{"compound": "tetragonal SiS2", "space_group": "I-42d", "system": "+1.5% biaxial strain in the (001) plane", "method": "DFT (LDA)", "static dielectric constant": 8}
{"compound": "In2GaAlN4", "space_group": "Cm", "system": "+2.25% uniaxial strain along [100], other dimensions held", "method": "HSE06@PBE", "computed smallest direct gap [eV]": 1.590}
{"compound": "Ti2NbN3", "space_group": "Immm, #71", "method": "AM05", "density of states within about 0.2 eV of the Fermi level [states/eV per atom]": 0.400}
{"compound": "Al2AsSb", "space_group": "P-4m2, #115", "method": "DFT-PBE", "density of states within about 0.2 eV of the Fermi level [states/eV per atom]": 0.378}
{"compound": "NbGa2", "space_group": "P6/mmm", "method": "optB86b-vdW", "remark": "without LO-TO splitting", "highest zone-center phonon frequency [cm⁻¹]": 213}
{"compound": "Ni2HfTiO6", "space_group": "R3, #146", "system": "(0001) plane strained biaxially by -0.8%", "method": "DFT-r2SCAN", "largest spin moment on one atom [μB]": 1.660}
{"compound": "Hg2AsI", "space_group": "R3m, #160", "method": "DFT-PBEsol", "formation energy [eV per atom]": -0.1}
{"compound": "PbSnSeTe", "space_group": "R3m", "system": "-1.2% biaxial strain in the (0001) plane", "method": "DFT-PBE", "volume [Å³ per atom]": 31}
{"compound": "Al4SbAs3", "space_group": "P3m1, #156", "method": "DFT (LDA)", "volume [Å³ per atom]": 24}
{"compound": "BaSrTi2O6", "space_group": "Pm, #6", "system": "+2.4% biaxial (100) strain at constant perpendicular cell length", "method": "DFT-PBE", "mean electron effective mass [electron masses]": 0.71}
{"compound": "Ba3Y2S6", "space_group": "I4/mmm", "method": "DFT-PBEsol", "hole mass (harmonic mean over directions) [m_e]": 0.644}
{"compound": "CuAlSiO4", "space_group": "I212121, #24", "system": "under an applied pressure of 3 GPa", "method": "DFT-r2SCAN", "volume [Å³ per atom]": 11}
{"compound": "TiVO4", "space_group": "Pmn21, #31", "system": "(001) plane strained biaxially by +1.5%", "method": "DFT-r2SCAN", "net magnetic moment [μB per atom]": 0.2}
{"compound": "CdZnGa4O8", "space_group": "F-43m", "system": "on the lattice of CdZnAl4O8", "method": "DFT-PBEsol", "lowest optical phonon at the zone centre (negative if imaginary) [cm⁻¹]": 120.9, "mean electronic relative permittivity": 4.127, "long-wavelength refractive index (mean over directions)": 2.032, "birefringence (extraordinary less ordinary index)": 0.000}
{"compound": "Sn3SiO8", "space_group": "P2/m, #10", "system": "under an applied pressure of 10 GPa", "method": "DFT-PBEsol", "mean electron effective mass [electron masses]": 0.25}
{"compound": "Zr2InB", "space_group": "P63/mmc, #194", "system": "applied [11-20]–[1-100] shear of +3%", "method": "DFT-r2SCAN", "density of states within about 0.2 eV of the Fermi level [states/eV per atom]": 0.578, "energy relative to the unstrained cell [meV/atom]": 3.790, "shear stress [GPa]": 2.030}
{"compound": "YSc3GaN5", "space_group": "R3m, #160", "method": "PET-OMat-S (machine-learned potential)", "lowest optical phonon at the zone centre (negative if imaginary) [cm⁻¹]": 63.61}
{"compound": "HfZrSe2Te2", "system": "2D slab", "method": "DFT-r2SCAN", "remark": "doubtful: it includes the strain energy of another functional's geometry", "formation energy [eV per atom]": -1.3}
{"compound": "TiNbN2", "space_group": "P-6m2, #187", "system": "with the lattice vectors of HfNbN2", "method": "DFT-PBE", "mean distance to the nearest neighbour [Å]": 2.243, "mean distance from the Ti site to its 6 nearest neighbours [Å]": 2.242}
{"compound": "Hf2TiO6", "space_group": "P-3m1, #164", "system": "under an applied pressure of 15 GPa", "method": "PBE0", "computed band gap [eV]": 4.4}
{"compound": "BaMo2As2", "space_group": "I4/mmm, #139", "method": "MACE-MPA-0 (machine-learned potential)", "volume [Å³ per atom]": 22}
{"compound": "W2TaReS8", "space_group": "P-6m2, #187", "method": "PBE+D3(BJ)", "net magnetic moment [μB per atom]": 0.0}
{"compound": "GeBiGaS4", "space_group": "I-4m2, #119", "system": "under an applied pressure of 1 GPa", "method": "LAK", "density of states within about 0.2 eV of the Fermi level [states/eV per atom]": 0.055}
{"compound": "Zr5SiN8", "space_group": "R-3m, #166", "method": "DFT-PBEsol", "computed smallest direct gap [eV]": 0.803}
{"compound": "SiO2", "space_group": "C2/c", "system": "+1.6% uniaxial strain along [001], other dimensions held", "method": "PW91", "computed smallest direct gap [eV]": 5.700, "experiment": "unstrained SiO2 (P42/mnm): optical gap 8.75 eV (single crystal, 290 K, optical absorption threshold)"}
{"compound": "MgCdSe2", "space_group": "P3m1, #156", "method": "DFT-PBEsol", "shear modulus (Hill average) [GPa]": 13.94, "Young's modulus (Hill average) [GPa]": 38.33, "elastic constant C11 [GPa]": 71.02, "elastic constant C12 [GPa]": 44.47, "elastic constant C13 [GPa]": 37.79}
{"compound": "Zr3Si", "space_group": "P42/n, #86", "system": "with the lattice vectors of Ta3Si", "method": "r²SCAN+SOC", "computed band gap [eV]": 0.0, "experiment": "unstrained Zr3Si (Ti3P type, P42/n): band gap 0 eV (a metal, no gap)"}
{"compound": "rutile HfO2", "method": "DFT-r2SCAN", "computed smallest direct gap [eV]": 4.531, "experiment": "HfO2 (monoclinic, P21/c): smallest direct gap 5.61 eV (powder, 300 K, diffuse reflectance)"}
{"compound": "PbSrHfSnO6", "space_group": "P4/mmm, #123", "method": "DFT-PBEsol", "volume [Å³ per atom]": 14}
{"compound": "FeCoPtNi", "space_group": "Pmmm, #47", "system": "(001) plane strained biaxially by -1%", "method": "EAM (force field)", "energy relative to the unstrained cell [meV/atom]": 0.978, "mean in-plane stress, positive in tension [GPa]": -1.389}
{"compound": "Ge9Si", "space_group": "I-4m2, #119", "system": "applied [100]–[001] shear of +0.75%", "method": "Tersoff (force field)", "energy relative to the unstrained cell [meV/atom]": 0.264, "shear stress [GPa]": 0.505}
{"compound": "PdPtBr4", "space_group": "Pc, #7", "method": "DFT-PBEsol", "density [g/cm³]": 6.400, "mean distance to the nearest neighbour [Å]": 2.432, "lattice constant a [Å]": 6.231, "lattice constant b [Å]": 8.214, "lattice constant c [Å]": 6.500, "β of the conventional cell [°]": 104.3}